With PBEsol, we obtain for KN4ScZr2 [R-3m, #166] a formation energy per atom of -1.59 eV atom⁻¹. Calculations on Mg2O3Zn [I4/mmm, #139] (ion: H, by: interstitial, directions: 1) with a search for hops corrected in HSE06 (with a learned potential, which alone relaxed some or all structures) (remark: here with no correction for the supercell's size) yield a HSE06 migration barrier of interstitial H along the lowest-energy path of 0.4 eV. Calculations on LaNiO3 [R-3c] (pH: 7) with a Pourbaix diagram (r2SCAN, with tabulated energies of ions and oxides) yield an energy above the Pourbaix hull at pH = 7 and E = 1.23 V of 0.13 eV atom⁻¹, a fraction of atoms, not counting oxygen and hydrogen, that pass into solution or the gas phase at pH 7 and a potential of 1.23 V of 100 % and a volume of O-bearing solid corrosion products normalized to the volume of material consumed (pH 7, 1.23 V) of 0.0. With r²SCAN, we obtain for the (0001) surface plane of N4ScSrZr2 [R-3m, #166] an electron work function of 3.21 eV. With r2SCAN+rVV10, we obtain for Ag2CdO4Si [Pmn21, #31] a formation energy per atom of -1.51 eV atom⁻¹. Calculations on KHf2Ta6C4Se8 [P-3m1] with r²SCAN yield a crystal density of 7.99 g/cc, a decomposition energy (negative if stable) of 52 meV per atom, a cohesion energy of 6.38 eV atom⁻¹ and a N(EF) of 0.17 per eV per atom. With r2SCAN+rVV10, we obtain for Cs2La2AsS2 [R-3m] a V/N of 38.7 Å^3/atom. Calculations on CuNNi5Zn2 [P4/mmm, #123] with r²SCAN yield a G-modulus of 64 GPa and a modulus of elasticity of 172 GPa. With r2SCAN+rVV10, we obtain for Ag3InF6 [P42/mcm] a V/N of 14.0 Å^3/atom. With r²SCAN, we obtain for HgLi6S8Si3Te2 [C2, #5] a total magnetic moment per atom of 0.00 μB/atom. Calculations on AgBa2BiTe [P63/mmc, #194] with r2SCAN+rVV10 yield a total magnetic moment per atom of 0.00 μB/atom. Calculations on Ba2P2S6 (barium hexathiodiphosphate(IV)) [P-1, #2] with r2SCAN+rVV10 yield a V/N of 25.1 Å^3/atom. As measured, Ba2P2S6 (P21/c) has a volume of 25.44 Å³/atom (diffraction). Calculations on the (111) surface plane of KLi2SbTe4 [I-42m, #121] with r2SCAN+rVV10 yield a γ_surf of 0.34 J m⁻². Calculations on BCaO4Sc [Pnma, #62] with r²SCAN yield a crystal density of 3.34 g/cc, a decomposition energy (negative if stable) of 80 meV per atom and a cohesion energy of 6.66 eV atom⁻¹. With r2SCAN+rVV10, we obtain for the (101) surface plane of Cs2F2I4Nb [I4/mmm, #139] a γ_surf of 0.10 J m⁻². With r2SCAN+rVV10, we obtain for Ag2CsSe4V [Ama2, #40] a crystal density of 5.11 g/cc, a decomposition energy (negative if stable) of 3 meV per atom and a cohesion energy of 3.58 eV atom⁻¹.